Calculated properties

| Crystal | Space group | Case | Method | Remark | Result | experimental value |
|---|---|---|---|---|---|---|
| cubic Laves phase SrPd2 | Fd-3m | - | SevenNet-l3i5 (machine-learned potential) | - | volume 20.9 Å3/atom | volume 19.97 Å³/atom (diffraction) |
| AuC2N3 | Cmcm | - | MS1 | doubtful: it includes the strain energy of another functional's geometry | formation enthalpy 0.52 eV atom⁻¹ | - |
| SnBeLi2Se4 | I-4 | - | GGA-PBEsol | - | CBM effective mass 0.29 m_0 | - |
| BaB2SiS6 | P1 | - | evGW0@r2SCAN | - | theoretical minimum direct energy gap 4.463 eV | - |
| WGaScO6 | P-31c | - | HSE | - | max. Γ phonon freq. (computed cell) 841.4 cm⁻¹ | - |
| Sr2SCl2 | R-3m | - | rVV10 | without LO-TO splitting | highest phonon wavenumber at q = 0 (without LO–TO splitting) 233 cm⁻¹ | - |
| CF5NS2 | P-1 | - | r2SCAN+D3(BJ) | without LO-TO splitting | highest phonon wavenumber at q = 0 (without LO–TO splitting) 1975 cm⁻¹ | - |
| InPd2Ta | P4/mmm | - | HISS | without LO-TO splitting | highest phonon wavenumber at q = 0 (without LO–TO splitting) 186 cm⁻¹ | - |
| SnNi2Zr | P6_3/mmc | fixed ZrNi2Al cell | GGA-PBEsol | - | room-temperature resistivity 26.4 μΩ-cm | - |
| AuYSi | P-6m2 | - | r²SCAN | doubtful: it relaxed to a cell whose proportions differ from the given one's by over 8%; without LO-TO splitting | highest phonon wavenumber at q = 0 (without LO–TO splitting) 326 cm⁻¹ | - |
| Ge4AsP3 | I4mm | - | HSEsol | - | volume 17.9 Å3/atom | - |
| GaAlB2N4 | Amm2 | - | GGA-PBEsol | - | CBM effective mass 0.50 m_0 | - |